Computed values

| Compound | Space group | System | Functional | Volume [Å³ per atom] | expt. |
|---|---|---|---|---|---|
| LiSeAsS | Cm | -1% biaxial strain in the (100) plane | SCAN | 20.2 | - |
| Ag2Au3In | C2, No. 5 | - | PBEsol | 17.5 | - |
| VPt3Zn2 | P4/mmm, No. 123 | +1.6% biaxial strain in the (001) plane | SevenNet-l3i5 (machine-learned potential) | 14.7 | - |
| Si4Ge3Sn | Amm2, No. 38 | at 2 GPa | optB88-vdW | 23.0 | - |
| SnHgSe2 | P4/mmm, No. 123 | - | r2SCAN | 25.2 | - |
| cesium hexafluoroscandate | Fm-3m, No. 225 | - | WC | 21.8 | - |
| La2MoO6 | I-42m, No. 121 | at 12 GPa | r2SCAN | 15.1 | La2MoO6 (I-42m) at ambient pressure: volume 14.85 Å³/atom (diffraction) |
| Ir5InAl4 | P4/mmm, No. 123 | - | HSE06 | 14.0 | - |